Computed values

formula & symmetry & case & method & result & experiment \\
\hline
L-LiTa$_3$O$_8$ & - & - & HSE06 & computed band-gap energy 5.3 eV & - \\
zinc tantalum fluoride (ZnTa$_2$F$_{12}$) & No. 148 & - & r²SCAN+D4 & formation energy per atom -3.3 eV per atom & - \\
La$_2$CePN$_5$ & No. 130 & - & r2SCAN & formation energy per atom -1.5 eV per atom & - \\
Li2NbPN4 & Pc & - & r2SCAN & mass density 3.57 g cm⁻³; decomposition energy (negative if stable) 65 meV atom⁻¹; cohesive energy E$_c$ 5.00 eV per atom & - \\
NbTe2Se2 & C2/c & (001) surface & r²SCAN+rVV10 & γ$_{surf}$ 0.2 J m⁻² & - \\
Ca4SiTe2 & I-42d & - & r²SCAN+rVV10 & atomic volume 29 Å^3/atom & - \\
LaZnSbO & P4/nmm & (101) surface & r²SCAN+rVV10 & γ$_{surf}$ 0.9 J m⁻² & - \\
MgBe2N2 & P-3m1 & - & HSE06 & HSE06 hole complexity factor 1.7; HSE06 hole effective mass along the lightest direction 1.02 m_0; m$_h$* in the heaviest direction (HSE06) 2.71 m_0; smallest HSE06 direct gap between the top two valence bands near the band edge 0.01 eV; assured valence-band Fermi surface complexity factor N$_v$*K* from HSE06 1.7; assured m*$_{DOS}$,h (HSE06) 1.84 m_0 & - \\
KHg2GaS4 & I222 & - & HSE06 & computed band-gap energy 2.4 eV & - \\
Y$_4$ON & No. 11 & - & revTPSS & atomic volume 20 Å^3/atom & - \\
Sc3GeN2 & P63/mmc & (20-21) surface & r2SCAN & γ$_{surf}$ 1.5 J m⁻² & - \\
Pd5Tl2Ge & Pbam & - & r2SCAN & atomic volume 17 Å^3/atom & - \\
nickel orthovanadate (Ni$_3$V$_2$O$_8$) & No. 14 & - & r²SCAN+U & largest local moment 1.68 μB; magnetic polarization J 0.00 T; min(E$_{non}$-FM) − E$_{FM}$ -15 meV per magnetic atom & Ni3V2O8 (Cmce): ordered moment = 2.4 μB (single crystal, for Ni, 0.1 K, single-crystal neutron diffraction) \\
lead magnesium chloride (PbMgCl$_6$) & No. 163 & $\mathrm{Li_{Mg}}$ defect & derived from HSE06, and from the study of a defect (r²SCAN+rVV10, against HSE06's band edges, with one trapped carrier's self-interaction removed) & depth of the dopant acceptor level from the nearest band edge 1.41 eV & - \\
Al2 Ga1 In1 Te6 & P1 & - & a fit to the RPA's screening (on r²SCAN's bands) & screening wavenumber 1.13 Å⁻¹ & - \\
Cu2Mg5NiO8 & P4/mmm & - & r²SCAN+U & total magnetic moment per atom 0.0 Bohr magnetons per atom & - \\
CrSi$_2$P$_4$ & No. 160 & - & r2SCAN & largest local moment 1.83 μB; magnetic polarization J 0.00 T; min(E$_{non}$-FM) − E$_{FM}$ -106 meV per magnetic atom & - \\
Lu2RuAl & P4/mmm & - & r2SCAN & B$_0$ 97 GPa & - \\
CaLu$_2$ZrSeS$_5$ & No. 1 & - & r²SCAN+rVV10 & B$_0$ 77 GPa & - \\
LaSn$_2$Se$_2$I$_3$ & No. 63 & - & r2SCAN & computed band-gap energy 1.6 eV & - \\
aluminum zirconium tantalum oxide (AlZrTaO$_6$) & No. 150 & - & r2SCAN & B$_0$ 227 GPa & - \\
Co2GeSe & Pmc21 & - & r²SCAN+rVV10 & computed band-gap energy 0.0 eV & - \\
Cu2BeSnS4 & I-4 & - & HSE06 & computed lowest direct bandgap 1.74 eV & - \\
yttrium sesquiselenide (Y$_2$Se$_3$) & No. 62 & - & r²SCAN+rVV10 & mass density 5.65 g cm⁻³; decomposition energy (negative if stable) 15 meV atom⁻¹; cohesive energy E$_c$ 5.53 eV per atom & Y2Se3 (Fddd): density = 5.13 g/cm³ \\